{"formula": "BeI2 (beryllium diiodide)", "sg": "I4_1/acd, tetragonal", "xc": "HSE06, corrected for spin-orbit coupling", "remark": "it relaxed far from the starting structure", "theoretical minimum direct band gap [eV]": 4.91}
{"formula": "CdMoTeO6", "sg": "P-421m", "case": "on the r2SCAN+rVV10 structure", "xc": "QSGW with the vertex", "theoretical minimum direct band gap [eV]": 5.51, "experiment": "band gap = 3.59 eV (tetragonal)"}
{"formula": "filled skutterudite LaFe4Sb12", "xc": "rev-vdW-DF2", "lattice constant a [Å]": 9.148, "experiment": "a = 9.139 Å (filled skutterudite)"}
{"formula": "monoclinic purple tungsten oxide", "xc": "revTPSS", "net magnetic moment μ [Bohr magnetons per atom]": 0.00}
{"formula": "cubic FeV2O4", "xc": "revPBE+D3", "remark": "D3 may have made this false", "net magnetic moment μ [Bohr magnetons per atom]": 0.00, "experiment": "saturation moment per atom = 0.279 μB (spinel)"}
{"formula": "Ag2CrO4", "sg": "Pnma", "xc": "BLYP", "remark": "it relaxed far from the starting structure", "volume per atom [Å³/atom]": 15.7, "experiment": "volume = 13.99 Å³/atom (diffraction)"}
{"formula": "hercynite (ferrous aluminate)", "xc": "r²SCAN+rVV10", "energy required to separate the solid into free neutral atoms [eV per atom]": 6.17}
{"formula": "BaSn2S5", "sg": "Pccn, orthorhombic", "xc": "r²SCAN0", "theoretical minimum direct band gap [eV]": 3.67}